Calculated properties

The (0001) facet of rhombohedral stannous iodide [#166] was studied in band alignment in G0W0 (on r²SCAN's bands), where its ionisation energy by G0W0 at the most stable face equals 6.65 eV and its electron affinity by G0W0 equals 3.87 eV. In experiments on SnI2 (C2/m), the ionisation energy is 5.64 eV (film, UPS).

Within r²SCAN+rVV10, LiPbCl3 [R3c] is found to have a magnetic moment of 0.00 μB/atom.

Within DFT (r2SCAN), tetragonal NbMoO2(PO4)2 [#75] is found to have a computed least direct gap of 1.19 eV.

Within DD-r²SCANH with spin-orbit coupling, rhombohedral BiSbBr6 [#146] is found to have a computed band gap of 3.04 eV.